With LDA (VWN), we obtain for PdNi2Cd (space group P4/mmm, no. 123) a net spin moment of 0.22 μ_B/atom.

With DFT (r2SCAN), we obtain for Mn3FePt4 (space group P4/mmm, no. 123) (remark: not the ground state) a net spin moment of 2.16 μ_B/atom.

With DFT-PBEsol, we obtain for Eu3TiPt4 (space group P4/mmm, no. 123) a net spin moment of 2.56 μ_B/atom.

Calculations on YTiF6 (space group Fm-3m, no. 225) with r2SCAN-L yield a net spin moment of 0.12 μ_B/atom.

Calculations on Mn3N (space group P6_322, no. 182) (+0.8% biaxial strain in the (10-10) plane) with DFT (r2SCAN) yield a net spin moment of 2.32 μ_B/atom.

Calculations on Ru5CoPd3Pt (space group Pmm2, no. 25) (on the lattice of Fe5CoPd3Pt) with DFT (r2SCAN) yield a net spin moment of 0.33 μ_B/atom.

With DFT-PBEsol, we obtain for CoNi3 (space group I4/mmm, no. 139) a net spin moment of 0.90 μ_B/atom. Experimentally, CoNi3 (alloy, Fm-3m) has a saturation moment per atom of 0.9625 μB (magnetic induction).

Calculations on W6Fe7 (space group R-3m, no. 166) with DFT-PBEsol (remark: doubtful) yield a net spin moment of 0.29 μ_B/atom.